We ran r2SCAN+U+rVV10 on Bi2Fe2O5 (#147) and found that its average volume per atom is 14.0 A^3/atom.
We ran r2SCAN+rVV10 on BTe (#147) and found that its calculated E_gap is 2.45 eV.
We ran r2SCAN meta-GGA on BaGa3SbO5 (#2) and found that its average volume per atom is 17.4 A^3/atom.
We ran a study of an altermagnet's splitting in HSE06 (with r2SCAN+U+rVV10's k-mesh correction) on MoBr3 (#70) (remark: from a coarse k-mesh) and found that its mean AM spin splitting at the HSE06 level is 0.029 eV.
We ran r2SCAN+U on SrLa2CoO6 (C2/m) (remark: the magnetic order is undecided) and found that its magnetization M is 0.00 Bohr magnetons per atom.
When Ba4ZnScOsMoO12 (#123) is calculated with r2SCAN+U+rVV10, the K0 is 157 GPa.
When RuWO4 (#113) is calculated with r2SCAN+U, the G is 104 GPa and the tensile modulus is 278 GPa.
We ran r2SCAN meta-GGA on CdFe2OTe3 (Pmc21) and found that its largest atomic magnetic moment is 3.08 μ_B, its spontaneous magnetization is 0.00 T and its energy gain of the FM state over the most stable alternative spin configuration is -370 meV per magnetic atom.
We ran r2SCAN meta-GGA on TiVRuAl (#216) and found that its largest atomic magnetic moment is 2.01 μ_B, its spontaneous magnetization is 0.52 T, its magnitude of the spin polarisation P at the Fermi energy is 23 % and its energy gain of the FM state over the most stable alternative spin configuration is 65.8 meV per magnetic atom.
When Mg3MnO4 (#221) is calculated with r2SCAN+U, the magnetization M is 0.00 Bohr magnetons per atom.
We ran r2SCAN meta-GGA on Ag2PtZrO5 (#63) and found that its magnetization M is 0.00 Bohr magnetons per atom.
When ordered Zr0.5Ti0.5Mn2 (#160) (double counting: fixed, bands: pbesol, kelvin: 600) is calculated with PBEsol+DMFT at 600 K with a fixed double counting, the DMFT magnetic-ion character of the band-edge states (lesser of the two edge values, 0 if there is no gap or a broad band defines it) is 0.00 %.
When Na2Cd2OTe2 (#139) is calculated with r2SCAN meta-GGA, the heat of formation is -0.97 eV/atom.
When SrVO3 (P63/mmc) is calculated with r2SCAN meta-GGA, the average volume per atom is 11.9 A^3/atom. Experiment gives SrVO3 (Pm-3m) a volume of 11.32 Å³/atom (diffraction).
We ran r2SCAN meta-GGA on Cu9Ge (#123) and found that its magnetization M is 0.00 Bohr magnetons per atom.
We ran r2SCAN meta-GGA on Ra2SiO4 (P-3m1) and found that its magnetization M is 0.00 Bohr magnetons per atom.
We ran r2SCAN meta-GGA on Os3Te (#194) and found that its magnetization M is 0.00 Bohr magnetons per atom.
When MgSiO3 (#67) is calculated with r2SCAN meta-GGA, the high-frequency dielectric constant ε∞ (r2SCAN) is 2.29. In experiments on MgSiO3 (Pbca), the electronic permittivity is 2.69 (along b, 60 K, polarised infrared reflectance).
We ran r2SCAN meta-GGA on Be3N2 (#51) and found that its magnetization M is 0.00 Bohr magnetons per atom.
We ran r2SCAN+rVV10 on ZrSiSe4 (#142) and found that its magnetization M is 0.00 Bohr magnetons per atom.
When Ti2NbTc (Fm-3m) is calculated with r2SCAN meta-GGA, the average volume per atom is 16.0 A^3/atom.
We ran r2SCAN+U on Ni2HfO4 (P41) and found that its magnetization M is 0.00 Bohr magnetons per atom.
When RbN (#47) is calculated with r2SCAN meta-GGA, the heat of formation is -0.09 eV/atom.
When Y11Sb5O28 (#6) (temperature: 300) is calculated with self-consistent phonons (a learned potential corrected by r2SCAN, on DFT's structure as the potential relaxed it when warm), the dynamical stabilization temperature (SCPH, r2SCAN-corrected potential) is 590 K and the SCPH anharmonicity σ at room temperature excluding zero-point fluctuations (interatomic potential corrected to the r2SCAN level) is 0.21.
When Zn3In2N4 (#156) is calculated with r2SCAN meta-GGA, the D_calc is 6.28 g cm⁻³, the E_hull (compound itself excluded from the hull) is 10 meV atom⁻¹, the atomisation energy per atom is 3.20 eV/atom and the density of states at the Fermi energy is 0.02 per eV per atom.
We ran r2SCANh on Zn3Mn5O8 (I-43m) and found that its magnetization M is 0.00 Bohr magnetons per atom.
We ran HSE06 hybrid DFT on Be15Al4O21 (Cm) and found that its D_calc is 3.27 g cm⁻³ and its E_hull (compound itself excluded from the hull) is 47 meV atom⁻¹.
We ran r2SCAN+U on BeMo2O4 (#227) and found that its heat of formation is -1.96 eV/atom.
When GaAsSe (#62) is calculated with r2SCAN meta-GGA, the average volume per atom is 26.0 A^3/atom.
When Cu2RhTiO6 (#2) is calculated with r2SCAN meta-GGA, the D_calc is 5.95 g cm⁻³, the E_hull (compound itself excluded from the hull) is 50 meV atom⁻¹, the atomisation energy per atom is 5.04 eV/atom and the density of states at the Fermi energy is 0.17 per eV per atom.
We ran r2SCAN meta-GGA on a (10-10)-oriented surface of AgCrS2 (#186) (another cut) (remark: may be polar) and found that its γ_surf is 0.94 J/m2.
When RhSiSe3Cl (R-3) is calculated with r2SCAN+rVV10, the heat of formation is -0.66 eV/atom.